First-principles data

Within PBEsol, TiWCo6 (space group Fm-3m, cubic) is found to have a bulk modulus of 277 GPa.
Ir2ZnAl (space group P4_2/mmc, tetragonal) was studied in MACE-MPA-0 (machine-learned potential), where its bulk modulus equals 232 GPa.
diamond cubic Si (space group Fd-3m) was studied in PBEsol, where its bulk modulus equals 94 GPa. Experiment gives Si (Fd-3m) a bulk modulus of 98 GPa (isothermal).
MnRh4Au (space group P-1, triclinic) was studied in SevenNet-l3i5 (machine-learned potential), where its bulk modulus equals 190 GPa.
BaCa2Cu2In2 (space group R-3m, rhombohedral) was studied in MACE-MPA-0 (machine-learned potential) (remark: doubtful: it relaxed to a cell whose proportions differ from the given one's by over 8%), where its bulk modulus equals 32 GPa.
Within PET-OMAD-S (machine-learned potential), In4PAsSb2 (space group Ama2) is found to have a bulk modulus of 47 GPa.
Within PBEsol, LaIr2SnSi (space group I4mm) is found to have a bulk modulus of 138 GPa.
Within r2SCAN+D3(BJ), C12H18Cd2Cl4N6Se2 (space group P-1, triclinic) is found to have a bulk modulus of 13 GPa.
MgTiO3 (space group Cmcm, orthorhombic) (using the MgSiO3 cell parameters) was studied in rigid-ion Morse (force field), where its bulk modulus equals 331 GPa. As measured, MgTiO3 (R-3) has a bulk modulus of 161 GPa (single crystal, high-pressure single-crystal X-ray diffraction).
BaV4O6 (space group P4/mmm) was studied in PBEsol, where its bulk modulus equals 215 GPa.
Within PBEsol, CdInSbTe (space group R3m) is found to have a bulk modulus of 42 GPa.
Y5CoHg4 (space group P4/mmm, tetragonal) was studied in PET-OMat-S (machine-learned potential), where its bulk modulus equals 67 GPa.
Within PBEsol, BaPdO3 (space group P6_3mc, hexagonal) is found to have a bulk modulus of 70 GPa.
Within vdW-DF3-opt2, Bi3O4I (space group P4/mmm) is found to have a bulk modulus of 66 GPa.
Within EAM (force field), TiWCo9Cu (space group R3m, rhombohedral) is found to have a bulk modulus of 164 GPa.
Within PET-OMat-S (machine-learned potential), NaRuFeP2 (space group I-4m2) is found to have a bulk modulus of 84 GPa.